Computed values

Calculations on a Zn-on-In substitution (ZnIn) in InLiO (No. 123) (biaxially strained by -1.5% in the ordered crystal's own (001) plane, 1 out of 8) with DFT-PBEsol yield a substitution energy of -0.1 eV.
With DFT-r2SCAN, we obtain for a (11-20)-oriented surface of wurtzite magnesium selenide (No. 186) (d_slab = 4.2 Å) an EA of 3.0 eV.
With PW91, we obtain for an As-on-S substitution (AsS) (site 1 of 4) in Cd5S4Se (No. 8) (substituted fraction x = 1/12) (remark: doubtful: the moment doesn't fit the electron count, so bands are partly filled on this k-mesh) a computed widest gap in the density of states around EF of 0.509 eV and a computed occupied-unoccupied gap of 0.000 eV.
Calculations on MgZnV2F10 (No. 5) with LDA+U yield a largest atomic spin magnetic moment of 1.858 μB and an alloy formation enthalpy from the C2/c parent compounds MgVF5 and ZnVF5 of -0.315 meV/atom.
Calculations on a (010)-oriented surface of VMnB2 (No. 38) (d_slab = 9.0 Å) with DFT-PBEsol yield a mean nearest-neighbour distance of 1.945 Å, a film thickness (nucleus to nucleus) of 7.321 Å and a minimum nearest-neighbour distance of 1.693 Å.
Calculations on a (110)-oriented surface of full-Heusler TiFe2Sn (d_slab = 4.2 Å) with WC (remark: doubtful: it includes the strain energy of another functional's geometry) yield a surface energy per unit area of 2.1 J/m2.
Calculations on CdZnO2 (No. 65) with PBE+D3(BJ) yield an enthalpy of formation of -1.2 eV/atom.
With DFT-PBEsol, we obtain for YAlGaN3 (No. 9) an atomic volume of 13 Å^3/atom.
With rev-vdW-DF2, we obtain for WMoO6 (No. 6) an atomic volume of 13 Å^3/atom.
Calculations on a (010) film of BaSnS2 (about 12 Å thick, with Ca for the outermost Ba) with DFT-PBEsol yield an EA of 2.7 eV.
With DFT-PBEsol, we obtain for a (100)-oriented surface of InAlN2 (No. 31) (d_slab = 4.9 Å) a mean nearest-neighbour distance of 1.901 Å, a film thickness (nucleus to nucleus) of 3.559 Å and a minimum nearest-neighbour distance of 1.799 Å.
Calculations on Sr3Zn6AsP2Sb3 (No. 157) with revPBE yield a computed energy band gap of 0.0 eV.
With DFT-PBEsol, we obtain for a sheet of Ge2SeS an ionization potential of 4.4 eV.
Calculations on hexagonal molybdenum phosphide with PW91 yield an electronic density of states near the Fermi level (within about 0.2 eV) of 0.406 states/eV per atom and a Fermi velocity averaged over the Fermi surface of 6.001 10⁵ m/s.
Calculations on WMo2ReS8 (No. 6) with DFT (LDA) (remark: doubtful) yield an electronic density of states near the Fermi level (within about 0.4 eV) of 0.329 states/eV per atom.
With BLYP, we obtain for CuSn4 (No. 68) an enthalpy of formation of 0.2 eV/atom.
With DFT-r2SCAN, we obtain for a neutral As vacancy defect (VAs) in rock-salt scandium arsenide (No. 225) (32-atom simulation cell) an average nearest-neighbor outward relaxation at the defect site of 0.056 Å and a maximum change in position of a host atom of 0.056 Å.
With SevenNet-0 (machine-learned potential), we obtain for a neutral W-on-Nb antisite in W2Nb2AsP3 (Fmm2) (24-atom cell, from the pure elements) a formation enthalpy of 1.0 eV.
With PW91, we obtain for Sr3MgNb2O9 (P-3m1) (remark: doubtful: it includes the strain energy of another functional's geometry) an enthalpy of formation of -3.0 eV/atom.
Calculations on HfTa2WO8 (P-1) with PET-OMat-S (machine-learned potential) (remark: doubtful: it relaxed to a cell whose proportions differ from the given one's by over 8%) yield an isotropic shear modulus μ (Hill approximation) of 81.89 GPa, a VRH-averaged elastic modulus E of 216.9 GPa and a highest phonon frequency at q = 0 for the cell used in the calculation of 691.0 cm-1.
Calculations on a (10-10) film of Ta2WN3 (thickness ≈ 9 Å, indices referred to the ordered cell) with DFT-PBEsol yield an electronic density of states near the Fermi level (within about 0.2 eV) of 0.444 states/eV per atom.
With DFT-PBEsol, we obtain for a neutral Ge-on-Si antisite in Hf2GeSiTe2 (P-4m2) (24-atom cell) an electronic density of states near the Fermi level (within about 0.4 eV) of 0.175 states/eV per atom.
With LAK, we obtain for antiperovskite Ca3GeN an atomic volume of 22 Å^3/atom. In the lab, it shows a volume of 21.53 Å³/atom (diffraction).
With DFT-PBEsol, we obtain for cubic Laves phase lanthanum dialuminide (No. 227) a length of lattice vector a of 8.066 Å, a ρ of 4.882 g cm⁻³, a mean nearest-neighbour distance of 3.016 Å and an average bond length from Al to its 6 closest atoms of 2.852 Å. Measurements on it find a = 8.16 Å (C15 (Cu2Mg type)) and a density of 4.74 g/cm³ (X-ray density).